First-principles data

| Formula | Space group | Case | Functional | Remark | Computed min. direct gap [eV] | lab value |
|---|---|---|---|---|---|---|
| SiC2 | P-3m1, trigonal | - | HSE06@PBE | - | 3.091 | - |
| CdP4 | P21/c, monoclinic | - | HSE06 hybrid DFT | doubtful: the step to a band edge, which was taken from another method's bands, may not hold here | 1.042 | band gap 1.15 eV (monoclinic, polycrystal, thermal gap from electrical measurements, resistivity and Hall constant) |
| 9R-ZnS | - | (11-20) slab, d_slab = 3.8 Å | HSE06 hybrid DFT | - | 4.167 | bulk ZnS (β, F-43m): band gap 3.6 eV (0 K) |
| ZnAs | Pbca | - | DFT (PBE) | - | 0.616 | - |
| BiPO4 | Cmcm, orthorhombic | (001) slab, d_slab = 10.8 Å | HSE06@PBE | - | 5.441 | - |
| LiZnP | - | (110) film, thickness ≈ 14 Å | HSE06@PBE | - | 2.129 | - |
| vacancy-ordered double perovskite K2PtBr6 | - | (111) slab, d_slab = 12.2 Å | HSE06@PBE | - | 2.369 | - |
| InGaPAs | R3m, rhombohedral | (11-20) slab, d_slab = 12.4 Å | HSE06@PBE | - | 1.529 | - |
| InGaN2 | P3m1, trigonal | (11-20) slab, d_slab = 10.1 Å | HSE06@PBE | - | 1.664 | In0.5Ga0.5N (alloy, wurtzite, P63mc): band gap 1.75 eV (film, 295 K, optical absorption) |
| GeSiO4 | Pc, monoclinic | (010) slab, d_slab = 10.2 Å | PBE0@PBE | - | 6.303 | - |
| CdHgSSe | R3m, rhombohedral | (11-20) slab, d_slab = 4.2 Å | HSEsol | - | 2.387 | - |
| Sb2Se3 | Pnma, orthorhombic | sheet, 1-layer slab | DFT-LDA | - | 0.867 | bulk Sb2Se3 (orthorhombic, Pnma): smallest direct gap 1.17 eV (298 K) |